Co4EuP3 (space group P4/mmm), -1% biaxial strain in the (001) plane | DFT-PBEsol | D(E) averaged from about 0.2 eV below to about 0.2 eV above E_F 0.560 states/eV per atom | spin polarization around the Fermi energy 22.99 % | highest spin magnetic moment among all atomic sites 6.668 μ_B | strain energy E_s 2.355 meV/atom | mean in-plane stress (negative in compression) -3.033 GPa
Co7Mn (space group Fm-3m), +0.5% biaxial strain in the (110) plane | DFT-r2SCAN | magnetic moment per atom 1.93 Bohr magnetons per atom
Cr7Ti6 (space group R-3m) | DFT-r2SCAN (remark: doubtful: it includes the strain energy of another functional's geometry) | formation enthalpy 0.14 eV atom⁻¹
Ag3Mn3VS8 (space group R-3m), -0.75% biaxial strain in the (0001) plane | BEEF-vdW | D(E) averaged from about 0.4 eV below to about 0.4 eV above E_F 0.544 states/eV per atom | spin polarization around the Fermi energy 21.97 % | highest spin magnetic moment among all atomic sites 3.250 μ_B
Au2Ni3PdTa2 (space group I2_12_12_1) | DFT-PBEsol | D(E) averaged from about 0.4 eV below to about 0.4 eV above E_F 0.667 states/eV per atom | highest Γ-point phonon frequency of the simulation cell 247.6 cm⁻¹ | configurational energy (C222 ordering taken as zero) -21.77 meV/atom
Co5NiSe8 (space group F-43m) | DFT-r2SCAN | volume 16.8 Å^3/atom
Au6BiPb (space group Pmm2), on the lattice of Au6GaBi | MS0 | D(E) averaged from about 0.2 eV below to about 0.2 eV above E_F 0.288 states/eV per atom
Co3Ni (space group P6_3/mmc), at 8 GPa | DFT-r2SCAN | magnetic moment per atom 1.47 Bohr magnetons per atom
C8H6N2O2Se4 (space group P-1) | HSE06+D3(BJ) | calculated E_g (direct) 1.338 eV | m_h* (harmonic average over directions) 0.522 mₑ
Cu2HgS2SeSiTe (space group Cm) | PET-OMAD-S (machine-learned potential) | formation enthalpy -0.28 eV atom⁻¹
orthorhombic NiSiTi (space group Pnma), +2% uniaxial strain along [100] | DFT-r2SCAN | distance from silicon to the furthest atom in its first coordination sphere 2.631 angstrom | average lateral strain -0.505 %
Nb2ZrSeTe5 (space group P3m1), +2.4% biaxial strain in the (0001) plane, other dimensions held | rev-vdW-DF2 | D(E) averaged from about 0.2 eV below to about 0.2 eV above E_F 0.691 states/eV per atom | mean in-plane stress (negative in compression) 2.558 GPa
RbCaH3 (space group Pm-3m) | PET-OMat-S (machine-learned potential) | volume 18.7 Å^3/atom; vs expt.: volume 18.80 Å³/atom (diffraction)
Ge2InLaO7 (space group C2/m) | DFT-HSE06 | calculated E_g (direct) 4.663 eV | median optical transition energy 11.19 eV
Ru2NiCu5 (space group C2/m), at 5 GPa | DFT-r2SCAN | lattice parameter a 5.413 angstrom | b lattice parameter 8.483 angstrom | c-axis lattice parameter 4.853 angstrom | ρ_calc 10.14 g/cm³ | average nearest-neighbor distance 2.427 angstrom | shortest Ni nearest-neighbour distance 2.427 angstrom
CuInO6Sn2 (space group R3), -1% uniaxial strain along [11-20] | vdW-DF-cx | strain energy E_s 0.641 meV/atom | applied uniaxial stress (σ > 0 for tension) -1.665 GPa